Within B3LYP, wulfenite (lead molybdenum oxide) (at p = 3 GPa) is found to have an atomic volume of 15 Å3/atom. In the lab, PbMoO4 (I41/a) at ambient pressure shows a volume of 14.90 Å³/atom (diffraction).
MgSc2O4 [Imma] was studied in r2SCAN+D3(BJ)-ATM, where its ΔHf equals -3.6 eV atom⁻¹.